{"formula": "monoclinic CdSnO3 (cadmium metastannate)", "sg": "C2/m", "case": "biaxially strained by -2% in the (001) plane", "xc": "r2SCAN", "average in-plane stress (tensile positive) [GPa]": -3.225}
{"formula": "SnSiGe8C2", "sg": "Cm", "case": "-0.8% biaxial strain in the (010) plane", "xc": "GFN1-xTB (tight binding)", "D(E) averaged from about 0.4 eV below to about 0.4 eV above EF [states/eV per atom]": 0.348, "elastic strain energy [meV/atom]": 0.951, "average in-plane stress (tensile positive) [GPa]": -1.052}
{"formula": "orthorhombic NiNb2S5", "sg": "Cmcm", "case": "biaxially strained by -2.25% in the (010) plane", "xc": "LDA", "D(E) averaged from about 0.4 eV below to about 0.4 eV above EF [states/eV per atom]": 0.300}
{"formula": "tetragonal CoTiAl", "sg": "I4mm", "xc": "PBE", "calculated band-gap energy [eV]": 0.00}
{"formula": "orthorhombic BaAg2SnS4", "sg": "I222", "case": "biaxially strained by -0.5% in the (001) plane", "expt.": "unstrained BaAg2SnS4 (I222): volume = 24.78 Å³/atom (diffraction)", "xc": "PBEsol", "volume [Å³ per atom]": 24.1}
{"formula": "orthorhombic MnFeNi", "sg": "Imm2", "case": "biaxially strained by +2.4% in the (001) plane", "xc": "TPSS", "remark": "doubtful: the average over energy may be far from the value at the Fermi level itself, and can even change the other way", "D(E) averaged from about 0.2 eV below to about 0.2 eV above EF [states/eV per atom]": 1.485}
{"formula": "rhombohedral Al2NP", "sg": "R3m", "case": "biaxially strained by +1.2% in the (0001) plane", "xc": "PET-OMat-S+D3(BJ) (machine-learned potential)", "elastic strain energy [meV/atom]": 2.631, "average in-plane stress (tensile positive) [GPa]": 2.388}
{"formula": "cubic Mg7Ta", "sg": "Fm-3m", "case": "+1% axial strain in the [001] direction", "xc": "MACE-MPA-0 (machine-learned potential)", "volume [Å³ per atom]": 21.1}
{"formula": "kesterite-type copper magnesium tin sulfide", "case": "biaxially strained by +3% in the (001) plane", "expt.": "Cu2MgSnS4 (I-4): band gap = 1.55 eV (film, optical absorption)", "xc": "GLLB-SC", "calculated band-gap energy [eV]": 1.14}
{"formula": "layered perovskite LiLaTiO4", "case": "biaxially strained by -2.25% in the (001) plane", "xc": "PBE+D3(BJ)", "calculated smallest valence-to-conduction band gap at the same k-point [eV]": 2.593}
{"formula": "monoclinic ordered Ge0.375Si0.625", "sg": "Cm", "case": "ε_biax = +3% in the (100) plane, all other strains zero", "xc": "r2SCAN", "elastic strain energy [meV/atom]": 23.11, "average in-plane stress (tensile positive) [GPa]": 5.419}
{"formula": "rhombohedral AgMo3", "sg": "R-3m", "xc": "EAM (force field)", "Hill shear modulus [GPa]": 90.03, "Young's modulus (Voigt–Reuss–Hill average) [GPa]": 236.3, "c11 [GPa]": 318.0, "c12 [GPa]": 155.9, "c44 [GPa]": 96.54, "ω_max(Γ) of the simulation cell [1/cm]": 234.9}
{"formula": "cubic FeAl2O4 (iron aluminate)", "sg": "Fd-3m", "case": "biaxially strained by +1.5% in the (001) plane", "xc": "PBEsol", "magnetic moment per atom [μB/atom]": 0.00}
{"formula": "monoclinic ordered Sn0.25Ge0.5625Si0.1875", "sg": "Cm", "case": "biaxially strained by -3% in the (100) plane", "xc": "PBE", "longest Sn bond length in the first coordination shell [angstrom]": 2.785, "strain component in the direction normal to (100) [%]": 1.309}
{"formula": "monoclinic TiNbN2", "sg": "C2/m", "case": "uniaxially strained by +1.5% along [010], zero transverse strain", "xc": "AM05", "D(E) averaged from about 0.2 eV below to about 0.2 eV above EF [states/eV per atom]": 0.405, "elastic strain energy [meV/atom]": 3.604, "σ_uniaxial (tensile > 0) [GPa]": 7.632}
{"formula": "Pd4GeSi", "sg": "C2/m", "case": "-3.6% biaxial strain in the (001) plane, other dimensions held", "xc": "MACE-MPA-0 (machine-learned potential)", "remark": "doubtful", "elastic strain energy [meV/atom]": 42.49, "average in-plane stress (tensile positive) [GPa]": -12.88}